Simulation summary

triclinic NaICl (P1, no. 1) was studied in HISS, where its calculated Eg^dir equals 3.502 eV, its harmonic mean of the directional hole effective masses equals 0.933 m_e, its GH equals 3.39 GPa, its Young's modulus E in the Hill approximation equals 9.09 GPa, its Poisson's ratio νH in the Hill approximation equals 0.341 and its longitudinal wave velocity of the polycrystalline aggregate equals 2.136 km/s.
trigonal Cd2Hg3Zn3Se8 (P3m1, no. 156) (using the Cd2Hg3Zn3S8 cell parameters) was studied in PBEsol (remark: doubtful: the gap is so narrow that the bands may be crossed or inverted), where its calculated Eg^dir equals 0.019 eV.
Within HSEsol, trigonal InGaSTe (P-3m1, no. 164) (-1.5% (0001) biaxial strain, out-of-plane dimension fixed) is found to have a calculated Eg^dir of 0.342 eV.
Within r2SCAN+D3(BJ), monoclinic Sn4S7Se (Cm, no. 8) is found to have a calculated Eg^dir of 1.349 eV.
Within HSE06, trigonal InAl3N4 (P3m1, no. 156) (at 8 gigapascals) is found to have a calculated Eg^dir of 2.695 eV.
rhombohedral rubidium hexachlorozirconate (R-3, no. 148) (+3.6% (11-20) biaxial strain, out-of-plane dimension fixed) was studied in HSE06+D3(BJ) (remark: doubtful: a control may not isolate what it is meant to, or may not be quite as described), where its calculated Eg^dir equals 4.917 eV, its strain energy per atom equals 7.705 meV/atom and its avg. in-plane stress (+ = tension) equals 1.096 GPa.
Y2Ag2Se3S (Cm) (at 6 GPa) was studied in HSE06, where its calculated Eg^dir equals 2.338 eV.
tetragonal In4AlP5 (I-4, no. 82) was studied in GW (G₀W₀@HSE06), where its calculated Eg^dir equals 2.000 eV. Experiment gives Al0.2In0.8P (P63mc) a band gap of 1.8 eV (nanostructure, 300 K, broad cathodoluminescence peak assigned to the shell).
Within r2SCAN0, MgZnO2 (Cmmm) (-0.75% biaxial strain in the (001) plane) is found to have a calculated Eg^dir of 4.799 eV. Measurements on MgZnO2 (alloy, P63mc) find a band gap of 4.5 eV (film).
monoclinic Mg6S2Te3Se (Cm, no. 8) was studied in B3LYP, where its calculated Eg^dir equals 2.860 eV.
rhombohedral InGaY2N4 (R3m, no. 160) was studied in DD-r2SCANH, where its calculated Eg^dir equals 1.957 eV.
tetragonal Ag4Cl3Br (I-42m, no. 121) (-1.5% [001] uniaxial strain) was studied in r2SCAN-L, where its calculated Eg^dir equals 1.417 eV.
hexagonal strontium aluminate (P6_322, no. 182) was studied in r2SCAN, where its calculated Eg^dir equals 4.311 eV. When SrAl2O4 (P21) is measured, the band gap is 6.5 eV.
monoclinic Sr2MgI6 (C2/m, no. 12) was studied in DSH, where its calculated Eg^dir equals 5.309 eV.
Within GW (G₀W₀@r2SCAN), chalcopyrite ZnGeAs2 (I-42d) is found to have a calculated Eg^dir of 1.112 eV. As measured, it has a band gap of 1.15 eV (chalcopyrite, 300 K).
Within HSE06, monoclinic BeZn3SeTe3 (Cm, no. 8) is found to have a calculated Eg^dir of 2.018 eV.
trigonal KLaPbF6 (P3, no. 143) was studied in RS-DDH, where its calculated Eg^dir equals 8.157 eV.
Within PBEsol, orthorhombic BeZnSe2 (Pmn2_1, no. 31) is found to have a calculated Eg^dir of 2.309 eV.
Within PBEsol+D3, BaCaAuAs (F-43m) is found to have a calculated Eg^dir of 0.698 eV.
orthorhombic In3GaS4 (Cmcm, no. 63) was studied in HISS, where its calculated Eg^dir equals 1.755 eV and its harmonic mean of the directional hole effective masses equals 0.367 m_e.
cubic AuNbF6 (Fm-3m, no. 225) was studied in PBE0, where its calculated Eg^dir equals 5.008 eV.
Within HSE06, orthorhombic silicon carbide (Imm2, no. 44) is found to have a calculated Eg^dir of 2.475 eV. Experimentally, SiC (cubic, F-43m) has a smallest direct gap of 6.0 eV (300 K).
Within DSH, trigonal SrBiAsO6 (P312, no. 149) (+1.2% biaxial strain parallel to (0001)) is found to have a calculated Eg^dir of 4.667 eV.
Within mBEEF, rhombohedral HfSH2 (R3m, no. 160) (using the HfSeH2 cell parameters) is found to have a calculated Eg^dir of 0.945 eV.